Computed values

Crystal & Space group & System & measured & Functional & Remark & Theoretical energy gap [eV] \\
\hline
monoclinic SiMnSe₄ & C2/m & in the TiMnSe₄ lattice & - & PBEsol+DMFT & - & 0.00 \\
orthorhombic antimony trichloride (SbCl₃) & Ama2 & - & - & HSE06+D3(BJ) & - & 3.88 \\
rhombohedral Ag₂F₃ & R-3c & initial space group R-3c & - & PBEsol & - & 0.00 \\
monoclinic InGaTeS & Cm & Cm ordering, 50% unlike pairs & - & GW (G0W0 from PBEsol) & - & 0.81 \\
tetragonal CsRbNbCl₄Br₂ & I-4m2 & - & - & SCAN & - & 0.00 \\
orthorhombic GaAlPAs & Pmm2 & - & - & PBEsol+D3(BJ) & - & 1.11 \\
Ba2BiNbO6 & C2/m & - & Ba2BiNbO6 (double perovskite, R-3): band gap = 2.8 eV (film, 300 K, UV-vis-NIR absorption) & DD-RSH-CAM & - & 3.69 \\
monoclinic MoPtCo & P2₁/m & - & - & HSEsol & - & 0.00 \\
tetragonal TaRhCo₂ & P4/mmm & (100) biaxial strain, ε_∥ = -3%, ε_⊥ = 0 & - & r2SCAN & - & 0.00 \\
triclinic C₇H₅NTe₅ & P-1 & - & - & HSE06+D3(BJ) & doubtful: the cells may differ in a second way, such as a distortion that only some of them made, so their differences needn't come from the stated change & 0.47 \\
trigonal Rh₅Co & P-3m1 & - & - & PBEsol+SOC & - & 0.00 \\
trigonal CsGeBiI₆ & P-31c & - & - & r2SCAN & - & 2.71 \\
C24H18N6 & P-1 & +2.4% biaxial strain in the (010) plane & - & LDA & - & 0.16 \\
orthorhombic PbCd₄Se₅ & Imm2 & - & - & TM & - & 1.35 \\
TiPtO4 & P-421m & - & - & HSE06 & - & 2.58 \\
tetragonal LaAg₂Sn₂ & I4/mmm & - & - & LAK & - & 0.00 \\
WRh2Al & P4/mmm & - & - & PBEsol+DMFT & - & 0.00 \\
tetragonal diiron boride (Fe₂B) & I4/mcm & (001) plane strained biaxially by -2.4% & unstrained Fe2B (I4/mcm): band gap = 0 eV (a metal, no gap) & r²SCAN+rVV10 & - & 0.00 \\
TlGaCl6 & C2 & - & - & evGW@r²SCAN & - & 5.29 \\
triclinic C₆H₂₃N₃NiO₇Se & P-1 & in the C₆H₂₃N₃NiO₇S lattice & - & HSE06 & - & 4.22 \\
LN-type zinc metastannate & - & +2.4% [1-100] uniaxial strain & unstrained ZnSnO3 (R3c): band gap = 3.4 eV & DSH & - & 3.95 \\
trigonal molybdenum diselenide (MoSe₂) & P-3m1 & - & MoSe2 (2H, P63/mmc): band gap = 1.1 eV (indirect, bulk) & HSE06+D3(BJ) & - & 0.00 \\
CaPdSi3 & Cmmm & - & - & HSE06 & - & 0.00 \\
orthorhombic FeCo₂Pd₅ & Cmmm & - & - & HISS & - & 0.00 \\
rhombohedral Mo₃S₄ & R-3 & 3 GPa & Mo3S4 (Mo6PbS8 type, R-3) at ambient pressure: band gap = 0 eV (a metal, no gap) & HSE06 & - & 0.00 \\
CoNi3Cu4 & P4mm & - & - & OFR2 & - & 0.00 \\
CdSc2SnO6 & R3 & -1% uniaxial strain along [0001] & - & HSE06 & - & 4.27 \\
tetragonal AlB₄N₅ & I-4m2 & (100) plane strained biaxially by -0.5% & - & GFN1-xTB (tight binding) & - & 2.21 \\
rhombohedral Co₂Cu₃ & R-3m & - & - & HSE12s & - & 0.00 \\
orthorhombic Ag₂HgGeSeTe₃ & Aem2 & Cm ordering, 42% unlike pairs & - & LDA & - & 0.00 \\
triclinic C₁₈H₁₂N₄ & P-1 & 2 GPa & - & rVV10 & - & 1.24 \\
triclinic C₃₀H₂₀OS & P-1 & - & - & LDA & - & 1.23 \\